## Cs3NaMo2O8 (P-3m1)
r2SCAN+rVV10 results
calculated band gap: 4.96 eV

## intermetallic YZrPd₆ (Fm3̄m), pair: Y Zr
a learned potential results
cost of the cheapest exchange of two atoms by a learned potential, in cells that it relaxed and DFT didn't: -0.16 eV
height of the lowest other order in the smallest cells, or in any if it lies clearly below the crystal, by a learned potential, in cells that it relaxed and DFT didn't: -8 meV per atom

## gamma-TeO₂ (P2₁2₁2₁)
HSE results
calculated least direct gap: 4.58 eV
calculated band gap with spin-orbit coupling: 4.12 eV
density: 5.37 g/cm³
energy above competing phases: 11 meV/atom
expt.: TeO2 (alpha-TeO2 (paratellurite), P41212): smallest direct gap 3.79 eV (powder, diffuse reflectance spectroscopy); TeO2 (amorphous): optical gap 3.37 eV; TeO2 (phase not stated): density 5.91 g/cm³ (one of two forms listed, form not named)

## TlMnBr3 (Pnma), wavelength: 193
HSE06 with independent particles results
absorption coefficient at 193 nm on HSE06's bands: 109.78 per μm
electronic permittivity by independent particles on HSE06's bands: 4.38
Abbe number on HSE06's bands: 21.4

## copper aluminum oxide CuAlO₂ (I4̄2d), (2 1 3) surface plane
r²SCAN results
surface energy: 1.28 J/m²

## calcium beryllium fluoride CaBeF₄ (I4₁/a)
DD-r2SCANH results
calculated band gap: 14.17 eV

## tantalum iridium oxide Ta₅Ir₃O (P6₃/mcm), (101̄0) surface plane
r²SCAN results
surface energy: 2.39 J/m²

## tin germanide Sn₃Ge (P4̄m2)
Boltzmann transport in two models of scattering (r2SCAN's bands fitted to HSE06's, with spin-orbit coupling) results
two-signed Seebeck coefficient at 300 K: -5 μV/K

## AgIn6Se7 (R-3)
GGA-PBEsol results
shear modulus: 26 GPa
Young's modulus: 69 GPa

## intermetallic Y₂Co₃Al₉ (C2/c)
r²SCAN results
Fermi velocity: 3.38 10⁵ m/s

## rubidium bismuth indium fluoride RbBiInF₆ (F4̄3m)
r²SCAN results
spin polarisation of the current, negative for the minority spin: 0.00 %
lowest plasma frequency of any direction: 2.41 eV
highest plasma frequency of any direction: 2.41 eV
resistivity times mean free path: 33.9 10⁻¹⁶ Ω m²
resistivity times mean free path, along the best axis: 33.9 10⁻¹⁶ Ω m²
resistivity times mean free path, along the worst axis: 33.9 10⁻¹⁶ Ω m²

## ThOBr (P4/nmm)
r2SCAN+rVV10, from the optical spectrum results
plasma energy of the free electrons: 2.29 eV

## zirconium tin oxide Zr₂SnO₂ (I4/mmm)
Meep, on r2SCAN results
wire-grid extinction ratio at 365 nm: 28.6 dB
wire-grid transmittance at 365 nm: 65 %

## CuGaSi₂As₄ (I4̄2m)
r²SCAN results
volume: 21.0 Å³ per atom

## SrMg2Sb2 (P-3m1)
r2SCAN with the gap of HSE06, with independent particles results
film's extinction coefficient k at 365 nm: 2.13
film's refractive index n at 365 nm: 3.99

## magnesium lead arsenide Mg₂PbAs₂ (P3̄m1)
r2SCAN+rVV10 results
shear modulus: 36 GPa
Young's modulus: 90 GPa

## lanthanum copper iron oxide La₂CuFeO₆ (R3̄)
HSE results
largest atomic moment: 3.86 μB
magnetisation: 0.30 T

## 2H-VTe₂
r2SCAN+D4 results
shear modulus: 19 GPa
Young's modulus: 47 GPa

## erbium silicide Er₅Si₃ (P6₃/mcm)
r2SCAN+rVV10 results
remark: 4f moments left out
net moment: 0.00 μB per atom

## Rb₃Zn₄As₄Br(1 0 3) surface (P4/mmm)
GGA-PBEsol results
surface energy: 0.38 J/m²

## mercury titanium oxide HgTiO₃ (R3̄), (101̄4) surface plane
r²SCAN results
surface energy: 0.64 J/m²

## SnP₂O₆ (R3̄)
r²SCAN results
net moment: 0.00 μB per atom

## zirconium nitride Zr₆N₅ (P4/mmm)
PBEsol with the coupling to phonons results
Sommerfeld coefficient γ: 30.35 mJ/(mol K²)

## Cd₂AsI (I4̄2d)
GGA-PBEsol results
net moment: 0.00 μB per atom